| Compound | Space group | System | Method | Remark | Result | observed |
|---|---|---|---|---|---|---|
| Sr₂SbBr | I4₁/amd, no. 141 | - | r²SCAN+D4+SOC | - | volume 36 Å3/atom | - |
| Ti2MoCu | Fm-3m | - | HSEsol | - | calculated electronic band gap 0.0 eV | - |
| Nb₈CN₃ | P3̄m1, no. 164 | V(N)⁰ (site 1 of 2), supercell size: 48 atoms | GGA-PBEsol | - | D(E) averaged from about 0.4 eV below to about 0.4 eV above E_F 0.512 states/eV per atom | - |
| InAl₇B₂N₄As₆ | Pm, no. 6 | - | r²SCAN | - | D(E) averaged from about 0.4 eV below to about 0.4 eV above E_F 0.165 states/eV per atom | - |
| YTlSSe | P63mc | Te substituting for Se, 1 in 8 | DFT-LDA | doubtful: it includes the strain energy of another functional's geometry | energy of substitution 0.8 eV | - |
| Zn₃RhCa₂ (101̄0) surface | P6₃/mmc, no. 194 | thickness t = 13.8 Å | DFT-LDA | doubtful: it includes the strain energy of another functional's geometry | surface energy γ 1.3 J/m2 | - |
| iron(III) arsenate | P1̄, no. 2 | - | GGA-PBEsol | - | largest atomic spin magnetic moment 3.727 Bohr magnetons | FeAsO4 (P21/c): ordered moment = 4.01 μB (for Fe, 4.2 K, time-of-flight neutron powder diffraction) |
| Al₄IrBa | Pmma, no. 51 | - | r²SCAN+SOC | - | D(E) averaged from about 0.4 eV below to about 0.4 eV above E_F 0.328 states/eV per atom | - |
| In5Al2As7 | I-4m2 | Ti substituting for In (site 3 of 3), 1 in 10 | GGA-PBEsol | doubtful: the moment doesn't fit the electron count, so bands are partly filled on this k-mesh | calculated gap between the highest occupied and lowest unoccupied levels 0.000 eV | - |
| Mg2TaPd9 | P4/mmm | neutral Pd vacancy (site 1 of 4), 24-atom cell | r²SCAN | - | D(E) averaged from about 0.4 eV below to about 0.4 eV above E_F 0.654 states/eV per atom | - |
| Ti₆CN₂ (001) surface | P4₂/mnm, no. 136 | thickness t = 4.6 Å | GGA-PBEsol | - | surface energy γ 2.9 J/m2 | - |
| Ir₂SrGe₂ (100) surface | I4/mmm, no. 139 | thickness t = 8.4 Å | r²SCAN+SOC | - | surface energy γ 1.4 J/m2 | - |
| Al₄Ag (101) surface | I4/mmm, no. 139 | thickness t = 11.4 Å | mBEEF | - | E_vac − E_F 4.4 eV | - |
| Cu₂AgSbTe₄ | I4̄2m, no. 121 | I(Te), 1 in every 20 substituted | PET-OMAD-S (machine-learned potential) | - | energy of substitution -0.3 eV | - |
| Bi₃Ga₃Zr₁₀ | P6̄2m, no. 189 | - | r²SCAN | - | lattice parameter a 8.403 Å; unit-cell edge length c 5.763 Å | - |
| CuNiSr₂ (112̄0) surface | R3m, no. 160 | thickness t = 6.2 Å | WC | - | D(E) averaged from about 0.2 eV below to about 0.2 eV above E_F 0.813 states/eV per atom | - |